Simulation summary

Within HSE12s, Ag2La2O5 [C2/m] is found to have a calculated VBM–CBM gap of 0.00 eV. AlNiCoTi [Pmmm] was studied in OFR2, where its mean density of states in a window of roughly ±0.2 eV centred on EF equals 0.805 states/eV per atom and its Fermi-surface average of vF equals 3.216 10⁵ m/s. Ga4Te3Se [P3m1] was studied in r2SCAN+D3(BJ), where its E_f equals -0.46 eV per atom. Within PBEsol, NbYN2 [P6_3/mmc] is found to have an average volume per atom of 11.9 Å^3/atom. Within r²SCAN, SnTiPb2O6 [P4mm] is found to have an E_f of -2.04 eV per atom. Within r²SCAN, L12 Rh3Ta (-1.2% axial strain in the [110] direction) (remark: without LO-TO splitting) is found to have a highest optical phonon frequency at Γ of 240 cm^-1. Within MACE-MPA-0 (machine-learned potential), RbOsF6 [R-3m] (remark: without LO-TO splitting) is found to have a highest optical phonon frequency at Γ of 635 cm^-1. SnHf2S6 [P-3m1] was studied in r2SCAN+D3(BJ), where its average volume per atom equals 22.6 Å^3/atom. NbAl [Cmmm] was studied in MS1, where its mean density of states in a window of roughly ±0.2 eV centred on EF equals 0.418 states/eV per atom and its Fermi-surface average of vF equals 5.729 10⁵ m/s. Within B3LYP, Cu2SiS3 [Cmc2_1] (+2% axial strain in the [100] direction) is found to have an average volume per atom of 19.0 Å^3/atom. Within r2SCAN+D3(BJ), ZnHfN2 [I-42d] is found to have an average volume per atom of 13.3 Å^3/atom. Within PET-OMAD-S (machine-learned potential), ZnPdF6 [R-3] is found to have an average volume per atom of 12.3 Å^3/atom. In experiments on it, the volume is 12.10 Å³/atom (diffraction). GaRuTi [Imma] was studied in r²SCAN, where its E_f equals -0.42 eV per atom. Within PBEsol, ilmenite CdSnO3 [R-3] is found to have an average volume per atom of 13.1 Å^3/atom. Within rev-vdW-DF2, MgB2GeN4 [I-42m] (-2.4% uniaxial strain along [100]) is found to have a strain energy Es of 3.685 meV per atom and a longitudinal stress in uniaxial tension (+) or compression (−) of -5.341 GPa. Mo2PtAu [Cmmm] was studied in MACE-MPA-0 (machine-learned potential) (remark: without LO-TO splitting), where its highest optical phonon frequency at Γ equals 194 cm^-1. Mo [Pm-3n] was studied in HSE06, where its mean density of states in a window of roughly ±0.2 eV centred on EF equals 0.393 states/eV per atom. Within r²SCAN, CoV2 [Fmmm] is found to have a mean density of states in a window of roughly ±0.2 eV centred on EF of 1.272 states/eV per atom and a Fermi-surface average of vF of 2.851 10⁵ m/s. Ba2Sr2Mg4Si3Ge [I4mm] was studied in HSE06, where its average volume per atom equals 27.3 Å^3/atom. Within LDA, MgSiO3 post-perovskite [Cmcm] (shear strain of +1.12% between the [010] and [100] directions) is found to have a calculated minimum vertical band gap of 5.327 eV. When unstrained MgSiO3 (enstatite, Pbca) is measured, the band gap is 8.8 eV (300 K, normal-incidence specular reflectance). beta-BeO ((110)-plane biaxial strain: -2%) was studied in r²SCAN, where its strain energy Es equals 9.626 meV per atom and its mean in-plane stress σ∥ (positive = tensile) equals -10.60 GPa. LiFeF4 [Cmmm] (+1.6% uniaxial strain along [100], other dimensions held) was studied in r²SCAN, where its net magnetization equals 0.00 μB per atom. Within WC, ScLuO2S [P4mm] (lattice parameters set to LaScO2S values) is found to have a calculated minimum vertical band gap of 3.089 eV. Within PBEsol+DMFT, TiHfAu [P-3m1] (on the lattice of TiNbAu) is found to have a long-time d-shell moment in the paramagnet (maximum over sites) of 0.178 μ_B, a highest instantaneous on-site magnetic moment of the d electrons of 1.658 μ_B and an effective mass enhancement of 1.074. Within MACE-MPA-0+D3(BJ) (machine-learned potential), As4Se5 [P2_1/m] is found to have a bulk modulus K of 17 GPa. SnZn4Te5 [R-3m] was studied in r²SCAN, where its mean density of states in a window of roughly ±0.2 eV centred on EF equals 0.154 states/eV per atom. Within r²SCAN, HfCoNiSi3 [R3m] (at 8 GPa) is found to have a lowest optical phonon frequency at Γ (imaginary shown as negative) of 121.3 cm^-1. Ir3W [Pm-3m] was studied in HSE06 (remark: without LO-TO splitting), where its highest optical phonon frequency at Γ equals 172 cm^-1. PbCdLa2O4Br2 [Amm2] was studied in MACE-MPA-0 (machine-learned potential), where its maximum zone-centre phonon frequency ω_max of the modelled cell equals 493.2 cm^-1 and its E_mix (ref. LaPbO2Br and LaCdO2Br, both I4mm) equals 0.814 meV per atom. HInS2 [R3m] was studied in rSCAN (remark: doubtful: it includes the strain energy of another functional's geometry), where its E_f equals -0.52 eV per atom. Within LDA, ordered TiS0.5Se1.5 [Pm] (-3% axial strain in the [100] direction) is found to have a mean density of states in a window of roughly ±0.2 eV centred on EF of 0.305 states/eV per atom. Within HSE06, SrRb2Se2O8 [R-3m] is found to have an E_f of -1.57 eV per atom.